* AgCuAu2Sn2 (Immm), (100) surface, 4.0 Å film: WC (remark: doubtful: it includes the strain energy of another functional's geometry) surface formation energy 0.99 J/m²
* InAl2As3(010) surface (Pmn2_1, No. 31), 12.4 Å thin film: hybrid DFT (HSE06) VBM depth below vacuum 5.47 eV
* ZnSe (Pmmn, No. 59): hybrid DFT (HSE06) lattice parameter a 4.033 Å, unit-cell parameter b 12.43 Å, lattice constant c 6.031 Å, ρ 4.760 g/cm3, mean NN distance 2.453 Å, minimum nearest-neighbour distance 2.443 Å [expt.: ZnSe (cubic, F-43m): density 5.26 g/cm³]
* NiAs-type TiS(11-20) surface, 14.4 Å thin film: optB86b-vdW work function 4.01 eV
* SrFeRhAs2(100) surface (I-4m2, No. 119), 7.9 Å thin film: hybrid DFT (HSE06) (remark: doubtful: it includes the strain energy of another functional's geometry) surface formation energy 0.13 J/m²
* Ta3VS10 (Pm, No. 6): rVV10 volume 27.4 Å³/atom
* Ba2Se3(010) surface (Cmc2_1, No. 36), 13.2 Å thin film: hybrid DFT (HSE06) VBM depth below vacuum 4.67 eV
* Ti6Ga2O (Fm-3m, No. 225): hybrid DFT (HSE06) computed smallest direct gap 0.453 eV
* Ir3Rh, (0001)-oriented film, approximately 11 Å thick, with Co on the outermost Ir sites: DFT (PBEsol) electronic density of states near the Fermi level (within about 0.2 eV) 1.395 states/eV per atom, spin polarization near E_F -18.95 %, largest atomic spin magnetic moment 1.862 μ_B
* ScAu3(100) surface (Pmmn, No. 59), 7.2 Å thin film: WC surface formation energy 1.45 J/m²
* CaLa2Ni4Ga2 (C2/m): DFT (r2SCAN) volume 19.3 Å³/atom
* SnGeTe2 (Fdd2, No. 43), neutral vacancy on the Ge sublattice, supercell size: 32 atoms, reference: pure elements: r2SCAN+rVV10 (remark: doubtful: it includes the strain energy of another functional's geometry) E_f 0.45 eV
* MgZr3Pt2PdIn2 (Amm2, No. 38): DFT (PBEsol) K_0 140 GPa
* LaY2Ga6 (R-3m): AM05 (remark: doubtful: it includes the strain energy of another functional's geometry) E_f -0.70 eV atom⁻¹
* Zn5S2Se3 (Cm): DD-RSH-CAM computed largest energy gap near the Fermi level 3.249 eV, computed energy of the lowest unoccupied state relative to the highest occupied state 3.249 eV [expt.: ZnS0.4Se0.6 (alloy, F-43m): band gap 2.83 eV (film, optical transmittance)]
* Rh3Ni (I4/mmm, No. 139), neutral vacancy on the Rh sublattice (site 1 of 2), 32-site supercell: hybrid DFT (HSE06) (remark: doubtful) total spin moment m_s of the cell 21.14 μ_B
* rock salt MgSe, Mo at the Mg position, 1 of 27 replaced: r2SCAN+rVV10 (remark: doubtful: the moment doesn't fit the electron count, so bands are partly filled on this k-mesh) total spin moment m_s of the cell 3.5 μ_B, largest atomic spin magnetic moment 2.839 μ_B
* Cu3Si(111) surface (Pm-3m, No. 221), 6.2 Å thin film: DFT-LDA computed bandgap energy 0.00 eV
* Hf2Zr3N4(10-10) surface (P-3m1, No. 164), 5.6 Å thin film: BEEF-vdW electronic density of states near the Fermi level (within about 0.2 eV) 0.790 states/eV per atom
* Cu3BiS4(110) surface (Pmn2_1, No. 31), 9.9 Å thin film: BEEF-vdW work function 5.16 eV
* Mg5CdGa2 (Amm2, No. 38): PET-OMat-S (machine-learned potential) E_f -0.09 eV atom⁻¹
* MgTaRh2 (P4/mmm), Nb substituting for Ta, 1 in 8: DFT (PBEsol) electronic density of states near the Fermi level (within about 0.4 eV) 0.619 states/eV per atom
* BiSb7O4S8 (I4mm, No. 107): rev-vdW-DF2 volume 20.3 Å³/atom
* L12 PdCu3, Ag at the Pd position, 1 of 8 replaced: DFT (PBEsol) electronic density of states near the Fermi level (within about 0.4 eV) 0.340 states/eV per atom